Calculated properties

Within hybrid DFT (HSE06), a (1 1 0)-oriented surface of YLa3O6 (space group #206) (LaO2 termination above Y2O2, from the bulk band edges) is found to have an ionisation energy of 5.43 eV.

Within hybrid DFT (HSE06), a (0 1 0)-oriented surface of Pt2Sr3O6 (space group #15) (Sr2O2 termination above Sr, from the bulk band edges) is found to have an ionisation energy of 4.06 eV.

Within hybrid DFT (HSE06), a (1 0 0)-oriented surface of Sb3O4Cl (space group #13) (half a plane of Cl termination above Sb, from the bulk band edges) is found to have an ionisation energy of 7.31 eV.

Within r²SCAN+rVV10, a (0 0 1)-oriented surface of MoO3-II (O termination above Mo, from the bulk band edges) is found to have an ionisation energy of 8.89 eV. Experiment gives MoO3 (Pnma) an ionisation energy of 9.5 eV.

Within DFT (r2SCAN), a (3 3 1)-oriented surface of AgLi2Sb (space group #216) (half a plane of Li termination above Ag, from the bulk band edges) is found to have an ionisation energy of 3.42 eV.

The (111) surface of Zn2Ge3O8 (space group C2/m) (ending in O over GeO, from the bulk band edges) was studied in DFT (r2SCAN), where its ionisation energy equals 7.44 eV.

The (011) surface of Ti(CO3)2 (space group P21/c) (ending in O (out of CO) over C (out of CO) and O, from the bulk band edges) was studied in DFT (r2SCAN), where its ionisation energy equals 8.81 eV.

A (1 1 0)-oriented surface of TaMg2N3 (space group #36) (MgN termination above MgTaN, from the bulk band edges) was studied in DFT (r2SCAN), where its ionisation energy equals 5.10 eV.

Within DFT (r2SCAN), a (11-23)-oriented surface of huntite-type YGa3B4O12 (space group #155) (O (out of BO) termination above half a plane of B, Y, half a plane of O, O, O, half a plane of Ga, BO, 2 O, half a plane of O and Ga, from the bulk band edges) is found to have an ionisation energy of 7.40 eV.

The (0001) surface of LaIr3Si7 (space group R-3c) (ending in La over 3 Si, from the bulk band edges) was studied in DFT (r2SCAN), where its ionisation energy equals 3.09 eV.

Within hybrid DFT (HSE06), a (1 0 0)-oriented surface of Al4Ba3O9 (space group #2) (BaO termination above Ba, from the bulk band edges) is found to have an ionisation energy of 5.64 eV.

A (0 0 1)-oriented surface of C6H15NO8 (space group #4) (H (out of CH) termination above H, N, half a plane of H, half a plane of H, H, C, C (out of CH) and H2O, from the bulk band edges) was studied in hybrid DFT (HSE06), where its ionisation energy equals 5.55 eV.

A (0001)-oriented surface of Zn2SrP2 (space group #164) (Zn termination above P, from the bulk band edges) was studied in hybrid DFT (HSE06), where its ionisation energy equals 4.78 eV. Experiment gives Zn2SrP2 (P-3m1) an ionisation energy of 5 eV (powder, photoelectron yield spectroscopy).

Within r²SCAN+rVV10, the (100) surface of C7H5LaO7S (space group P-1) (ending in H (out of 4 H) over H, O, O, O, C, 3 H (out of 4 H) and LaO, from the bulk band edges) is found to have an ionisation energy of 6.40 eV.

Within hybrid DFT (HSE06), a (10-11)-oriented surface of AlGaAg2O4 (space group #164) (half a plane of Ga termination above O, from the bulk band edges) is found to have an ionisation energy of 5.56 eV.

A (1 0 1)-oriented surface of As2SeS2 (space group #14) (AsSeS termination above As2S2, from the bulk band edges) was studied in r²SCAN+rVV10, where its ionisation energy equals 5.88 eV.

A (0 0 1)-oriented surface of ordered Mg0.25Zn0.75S (space group #6) (ZnS termination above MgS, from the bulk band edges) was studied in hybrid DFT (HSE06), where its ionisation energy equals 7.18 eV.

A (2-1-15)-oriented surface of InGeS3 (space group #162) (Ge0.5S1.5 (out of InGeS3) termination above InGe0.5S1.5 (out of InGeS3) and InGeS3, from the bulk band edges) was studied in hybrid DFT (HSE06), where its ionisation energy equals 6.56 eV.

The (001) surface of Zr3TiO8 (space group I-42m) (ending in 2 O over ZrTi, from the bulk band edges) was studied in hybrid DFT (HSE06), where its ionisation energy equals 8.67 eV.

Within hybrid DFT (HSE06), a (01-12)-oriented surface of Sc2Rb3Cl9 (space group #167) (half a plane of Cl termination above Rb, from the bulk band edges) is found to have an ionisation energy of 8.22 eV.

The (10-11) surface of Ca4PtO6 (space group R-3c) (ending in Ca over O, from the bulk band edges) was studied in hybrid DFT (HSE06), where its ionisation energy equals 5.04 eV.

A (1 1 1)-oriented surface of W2SrO6 (space group #12) (2 O termination above W, from the bulk band edges) was studied in r²SCAN+U, where its ionisation energy equals 5.16 eV.

A (0001)-oriented surface of GdCsS2 (space group #166) (half a plane of Cs termination above S, from the bulk band edges) was studied in hybrid DFT (HSE06), where its ionisation energy equals 2.31 eV.

The (011) surface of La4Cu3MoO12 (space group P21/m) (ending in O over 2 O and La2MoO, from the bulk band edges) was studied in hybrid DFT (HSE06), where its ionisation energy equals 7.04 eV.